Simulation summary

PBEsol run on NbSe2 (niobium diselenide) [P4_2/mnm, no. 136] finished: mean atomic volume = 22.7 A^3/atom [lab value: NbSe2 (P-6m2): volume 22.24 Å³/atom (diffraction)]
PET-OMat-S (machine-learned potential) run on VNb5Sn2 [P-4m2, no. 115], biaxial ε∥ = +0.8%, (100) plane finished: strain energy Es = 1.298 meV/atom, mean in-plane normal stress in the tension-positive convention = 1.405 GPa
WC run on Tl-2212 (Ba2CaCu2Tl2O8), +2.4% [100] uniaxial strain, lateral dimensions fixed finished: mean density of states in a window of roughly ±0.4 eV centred on EF = 0.161 states/eV per atom
r²SCAN+rVV10 run on SnPt2MoS8 [P2/m, no. 10] finished: mean density of states in a window of roughly ±0.4 eV centred on EF = 0.273 states/eV per atom
PBEsol run on VTa2TiN4 [P3m1], on the lattice of VRu2TiN4 finished: mean density of states in a window of roughly ±0.2 eV centred on EF = 0.417 states/eV per atom
PET-OMat-S (machine-learned potential) run on CaAl2As2 [R-3m, no. 166] finished: bulk modulus = 57 GPa
HSEsol run on CoRuCu10 [Cm, no. 8], Cm-type ordering finished: calculated band gap Eg = 0.00 eV
N12 run on BaMgAg2Ta2O8 [P-3] finished: minimum optical phonon frequency ω_min at the Γ point (imaginary modes negative) = -43.31 1/cm